Computed values

With r²SCAN, we obtain for In substituting for Ga in Ba3Ga2Al3 (P63/mmc) (1 in 8) a cell parameter a of 5.966 angstrom, a cell length c of 14.82 angstrom, a ⟨dNN⟩ (dopant site, 3-fold coordination) of 2.855 angstrom and a change in average atomic volume of 1.256 %.

With r²SCAN, we obtain for the point defect Sn_Ta in TaFeRhZn (No. 216) (substituted fraction x = 1/8) a cell parameter a of 6.030 angstrom, a ⟨dNN⟩ (dopant site, 8-fold coordination) of 2.627 angstrom and a change in average atomic volume of 0.494 %.

With HSE, we obtain for In7Te10 (R32) a cell parameter a of 15.33 angstrom and a cell length c of 19.20 angstrom. When In7Te10 (R32) is measured, a = 14.873, c = 18.91 Å (diffraction).

Calculations on the point defect Cd_In in RhPdIn₂ (No. 123) (substituted fraction x = 1/16) with r²SCAN yield a cell parameter a of 3.123 angstrom, a cell length c of 6.945 angstrom, a ⟨dNN⟩ (dopant site, 14-fold coordination) of 3.000 angstrom and a change in average atomic volume of -0.144 %.

With r²SCAN, we obtain for the point defect Hg_Ga (site 2 of 4) in CdGa₄P₄S (No. 8) (substituted fraction x = 1/12) a cell parameter a of 6.756 angstrom, a lattice constant b of 3.901 angstrom, a cell length c of 16.42 angstrom, a ⟨dNN⟩ (dopant site, 4-fold coordination) of 2.527 angstrom and a change in average atomic volume of 1.494 %.

With r²SCAN, we obtain for Cs substituting for Ba in BaCu2O2 (I41/amd) (1 in 6) a cell parameter a of 5.803 angstrom, a cell length c of 10.02 angstrom, a ⟨dNN⟩ (dopant site, 6-fold coordination) of 3.085 angstrom and a change in average atomic volume of 2.501 %.

With r²SCAN, we obtain for Sc₂Ni₆Ge (No. 12) a cell parameter a of 8.564 angstrom, a lattice constant b of 5.081 angstrom, a cell length c of 5.593 angstrom, a ρ of 7.199 g cm⁻³, a ⟨dNN⟩ of 2.402 angstrom and a conventional unit cell angle β of 102.6 °.

Calculations on the point defect Sc_Ti (next to 4 Co, 4 Ru and 6 Ti) in Ti₃RuCoCu (No. 99) (substituted fraction x = 1/12) with GGA-PBEsol yield a cell parameter a of 3.020 angstrom, a cell length c of 9.037 angstrom, a ⟨dNN⟩ (dopant site, 14-fold coordination) of 2.811 angstrom and a change in average atomic volume of 1.120 %.